DFT results

* Ra4GdIr3O12 (radium gadolinium iridium oxide) [R-3m, rhombohedral]: DFT-r2SCAN maximum spin moment within an atomic sphere 6.82 μ_B
* RbBBr4 [Cmcm, orthorhombic]: r2SCAN+rVV10 average volume per atom 32.9 Å³ per atom
* Cs2ThO3 [C2/m]: DFT-r2SCAN mean Bader atomic volume of cesium 32.4 Å³, mean Bader atomic volume of thorium 19.1 Å³, mean Bader atomic volume of oxygen 16.8 Å³
* NH4Fe(SO4)2·2H2O [P1, triclinic]: r2SCAN+U+rVV10 electron effective mass m* 30.00 m₀
* alpha-Mn-type Sc5Re24: DFT-r2SCAN 3d-projected electron count per Sc site in the occupied bands 1.9, E_F-referenced center of mass of the occupied Sc 3d partial DOS -2.33 eV, 5d-projected electron count per Re site in the occupied bands 5.9, E_F-referenced center of mass of the occupied Re 5d partial DOS -3.18 eV
* SrFeN2 (strontium iron nitride) [P-1, triclinic]: DFT-r2SCAN energy offset ΔE to the next same-spin valence band 0.12 eV
* KAuPuS3 (potassium gold plutonium sulfide) [Cmcm, orthorhombic]: r2SCAN+rVV10 shifted to the HSE06 gap n_a(589 nm) 3.43, index of refraction along b at a wavelength of 589 nm 2.55, index of refraction along c at a wavelength of 589 nm 3.13
* CuFeF5 [P-1]: r2SCAN+U electron DOS effective mass 9.0 m₀, effective density of states for electrons at T = 300 K 6.7e+20 cm⁻³, splitting between the lowest CB and the next like-spin CB 0.56 eV, effective mass of holes 17 m₀, density of states effective mass of holes 21 m₀, N_v at 300 K 2.4e+21 cm⁻³
* Cs-Ba-Hg compound CsBaHg4 [P6/mmm, hexagonal]: DFT-r2SCAN free-carrier plasma energy without interband screening 3.18 eV, minimum Drude plasma frequency over polarization directions 1.57 eV, position of the lowest plasmon resonance 6.13 eV, opaque-surface solar absorptance α_sol 51 %, luminous transmittance T_lum for a 10 nm thin film 38 %, width of the hyperbolic region 0.00 eV
* Ti-Rh-Cu compound Ti5Rh6Cu [Immm, orthorhombic]: DFT-r2SCAN average volume per atom 14.4 Å³ per atom
* SrNpIrO6 (strontium neptunium iridium oxide) [P-31c, trigonal]: DFT-r2SCAN effective mass of holes in the a–b plane 4.6 m₀, hole effective mass along the c axis 4.4 m₀
* SnV3Br8 (tin vanadium bromide) [R-3m, rhombohedral]: r2SCAN+U+rVV10 mean Bader atomic volume of tin 21.8 Å³, mean Bader atomic volume of vanadium 12.7 Å³, mean Bader atomic volume of bromine 34.3 Å³
* manganese selenogallate (MnGa2Se4) [I-42m, tetragonal]: DFT-r2SCAN compression modulus 42 GPa [experiment: MnGa2Se4 (low-pressure tetragonal phase, I-4): bulk modulus = 44 GPa (high-pressure X-ray diffraction)]
* Mg-Au-In compound Mg5AuIn2 [Pbam, orthorhombic]: DFT-r2SCAN In-site V_zz 7.72 ×10²¹ V/m², EFG asymmetry (In) 0.57, In NQCC (absolute value) 144 MHz, maximum indium nuclear quadrupole resonance (NQR) frequency 23.4 MHz
* V5Ni4P4 (vanadium nickel phosphide) [I4/m, tetragonal]: DFT-r2SCAN magnetic moment per atom 0.00 μB/atom
* Cs2BiCu3F12 [R-3m]: DFT-r2SCAN magnetic moment per atom 0.22 μB/atom
* LaIr2SnP (lanthanum iridium tin phosphide) [P4/nmm, tetragonal], 119Sn Mössbauer resonance: DFT-r2SCAN Sn Mössbauer isomer shift with respect to CaSnO3 or SnO2 1.54 mm/s, quadrupole splitting ΔE_Q of Sn 0.27 mm/s, Sn-site V_zz -3.25 ×10²¹ V/m², EFG asymmetry (Sn) 0.00
* KTl2RuBr8 (potassium thallium ruthenium bromide) [P2/m, monoclinic]: r2SCAN+rVV10 lightness in the CIE L*a*b* color space 45, CIE 1976 a* coordinate -3, CIELAB b* (+ yellow, − blue) 1, CIELAB chroma 3
* MnIr2Al8 [Immm]: DFT-r2SCAN 3d-projected electron count per Mn site in the occupied bands 6.0, E_F-referenced center of mass of the occupied Mn 3d partial DOS -2.27 eV, 5d-projected electron count per Ir site in the occupied bands 8.2, E_F-referenced center of mass of the occupied Ir 5d partial DOS -3.78 eV, 3p-projected electron count per Al site in the occupied bands 2.2, E_F-referenced center of mass of the occupied Al 3p partial DOS -4.55 eV
* Cs2Cu3ScF12 (cesium copper scandium fluoride) [C2/m, monoclinic]: DFT-r2SCAN minimum Cu–F interatomic distance 1.90 Å, minimum Sc–F interatomic distance 1.98 Å, minimum Cs–F interatomic distance 3.02 Å
* RhIrZnGe (rhodium iridium zinc germanide) [F-43m, cubic]: DFT-r2SCAN DOS at the Fermi level (SOC included) 0.46 per eV per atom
* Zr6Bi2Te (zirconium bismuth telluride) [Amm2, orthorhombic]: DFT-r2SCAN 4d-projected electron count per Zr site in the occupied bands 3.3, E_F-referenced center of mass of the occupied Zr 4d partial DOS -1.87 eV, 6s-projected electron count per Bi site in the occupied bands 1.6, E_F-referenced center of mass of the occupied Bi 6s partial DOS -11.97 eV, 6p-projected electron count per Bi site in the occupied bands 3.6, E_F-referenced center of mass of the occupied Bi 6p partial DOS -3.74 eV
* AgPtAuO4 (silver platinum gold oxide) [Imma, orthorhombic]: DFT-r2SCAN average volume per atom 13.6 Å³ per atom
* Mg-In-Sn compound Mg3InSn [P2_1/m, monoclinic]: DFT-r2SCAN imaginary part of the interband dielectric function at 3 eV 7.2, imaginary part of the interband dielectric function at 5 eV 1.3